| compound | space group | system | expt. | theory | volume per atom [Å^3/atom] |
|---|---|---|---|---|---|
| Mg2CuGaSe4 | I-4 | at 2 GPa | - | r²SCAN | 23 |
| Zn2Au2Ba3P4 | P-3m1 | external pressure of 4 GPa | - | PET-OMat-S (machine-learned potential) | 24 |
| TaW2HfC4 | C2/m | - | - | r²SCAN | 11 |
| CoCr3 | Pm-3n | - | - | MEAM (force field) | 12 |
| Cu5Fe3 | P2/m | external pressure of 16 GPa | - | MACE-MPA-0 (machine-learned potential) | 11 |
| double perovskite Cs2AgAsCl6 | Fm-3m | - | - | vdW-DF-cx | 28 |
| CuPN2 | I-42d | under biaxial strain of +1.6% in the (100) plane | - | PBEsol | 10 |
| WCo2 | C2/m | at 12 GPa | - | PBEsol | 11 |
| SiGe10C3 | Imm2 | - | - | r²SCAN | 18 |
| Au5Pd2Zn | I4/mmm | - | - | PBEsol | 16 |
| SrS | Pm-3m | at 4.5 GPa | SrS (Fm-3m) at ambient pressure: volume 27.27 Å³/atom (diffraction) | PBEsol | 22 |
| CO2 | Pbcn | external pressure of 1.5 GPa | CO2 (Pa-3) at ambient pressure: volume 14.82 Å³/atom (150 K, diffraction) | LDA | 12 |
| hexagonal perovskite NiBaO3 | - | under biaxial strain of -1% in the (11-20) plane | unstrained NiBaO3 (P63/mmc): volume 13.20 Å³/atom (diffraction) | r²SCAN | 13 |
| Ni3CoMgO8 | R-3m | under biaxial strain of -1.5% in the (11-20) plane | - | PET-OMAD-S (machine-learned potential) | 10 |
| AlAgSiTe4 | I-4 | +2.4% [001] uniaxial strain | - | r²SCAN | 31 |
| AlRh | P2_13 | - | - | PBEsol | 14 |